Simulation summary

compound & space group & case & experiment & theory & result \\
\hline
Cr$_2$Ir$_3$Zn & P4/mmm & - & - & DFT-PBEsol & mean density of states in a window of roughly ±0.2 eV centred on E$_F$ 0.783 states/eV per atom \\
TiMoIr2Co4 & Cmmm & - & - & SevenNet-l3i5 (machine-learned potential) & bulk modulus K 193 GPa \\
Pd$_2$Ga & C2/m & - & Pd2Ga (Pnma): formation enthalpy = -193.2 kJ/mol (powder, direct synthesis calorimetry) & BEEF-vdW & ΔH$_f$ -0.56 eV/atom \\
MgHgSeTe & Pmm2 & - & - & DFT-PBEsol & volume 30.6 Å^3/atom \\
InBi & P4/mmm & P = 1 GPa & - & DFT-HSE06 & mean density of states in a window of roughly ±0.2 eV centred on E$_F$ 0.489 states/eV per atom \\
NiPdAu$_2$In & P3m1 & - & - & DFT-PBEsol & mean density of states in a window of roughly ±0.4 eV centred on E$_F$ 0.710 states/eV per atom \\
Nb$_2$Ti$_3$V$_4$ & P-3m1 & - & - & r²SCAN+SOC & volume 15.6 Å^3/atom \\
KAg$_2$BiCl$_6$ & R-3 & - & - & WC & theoretical band gap 2.86 eV \\
L12 Fe$_3$Ga & - & parallel (FM) spin order & - & DFT-PBEsol & theoretical band gap 0.00 eV \\
La$_3$YAu$_4$Pb$_4$ & C2/m & - & - & BLYP & mean density of states in a window of roughly ±0.4 eV centred on E$_F$ 0.448 states/eV per atom \\
ε-Cu$_3$Sn & Pmmn & uniaxial strain ∥ [010]: +2.4%, transverse dimensions constant & - & WC & mean density of states in a window of roughly ±0.2 eV centred on E$_F$ 0.263 states/eV per atom \\
Sr$_2$FeWO$_6$ & Fm-3m & - & Sr2FeWO6 (P21/c): volume = 12.57 Å³/atom (diffraction) & DFT-r2SCAN & volume 12.5 Å^3/atom \\
ZrRh2Cu & I4/mmm & - & - & DFT-PBEsol & volume 14.8 Å^3/atom \\
C$_{12}$H$_{10}$Cl$_2$HgN$_2$O$_4$ & P-1 & P = 0.5 GPa & - & rVV10 & theoretical band gap 1.97 eV \\
Hf$_3$S$_5$Te & P31m & - & - & PET-MAD-S 1.6+D3(BJ) (machine-learned potential) & volume 24.0 Å^3/atom \\
NiAuSb4 & P4/mmm & - & - & SCAN & theoretical band gap 0.00 eV \\